First-principles data

At the HSE06 level, the ordered Ga0.5Al0.5As (11-20) surface (space group #164) (7.5 Å slab) shows a work function of 5.72 eV.
At the r2SCAN level, ordered TiIrSi0.5Ge0.5 (space group #187) shows a bulk modulus of 216 GPa.
At the r2SCAN level, the Ti6In2O (111) surface (space group #225) (4.8 Å slab) shows a surface energy of 1.96 J/m².
At the PBEsol level, a neutral N vacancy in ZrNb5N6 (space group R32) (48-atom cell) shows a density of states within about 0.4 eV of the Fermi level of 0.321 states/eV per atom.
According to PBEsol+DMFT, the (001) surface of NiGe (space group P4/nmm) (9.6 Å film) has a largest lasting moment of a d shell in the paramagnet of 0.048 μB, a largest instantaneous moment of a d shell of 0.983 μB and a mass enhancement of the quasiparticles of 1.134.
According to PET-OMAD-S (machine-learned potential), Ag4Pd2InSb (space group #71) has an energy of formation of -0.12 eV per atom.
At the rVV10 level, Zr2TaSe2S3Te (space group #8) shows a volume of 24.5 Å³ per atom.
Measurements on KNa2Sb (cubic, Fm-3m) find an electron affinity of 1 eV (p-type photocathode). At the PBEsol level, the (110) surface of KNa2Sb (space group Fm-3m) (13.6 Å film) shows an electron affinity of 2.86 eV.
At the HSE06 level, CaTiIrGa (space group F-43m) shows a bulk modulus of 137 GPa.
At the r2SCAN level, a neutral Ni vacancy in MnRh4NiGa2 (space group P4/mmm) (32-atom cell, from the pure elements) shows a defect formation energy of 1.50 eV.
Experimentally, BaIn2O4 (P21/c) has a volume of 14.68 Å³/atom (diffraction). At the SevenNet-0 (machine-learned potential) level, BaIn2O4 (space group #11) shows a volume of 16.4 Å³ per atom.
According to BEEF-vdW, the MgScRhZn (110) surface (space group #216) (11.3 Å slab) (remark: doubtful: it includes the strain energy of another functional's geometry) has a surface energy of 1.22 J/m².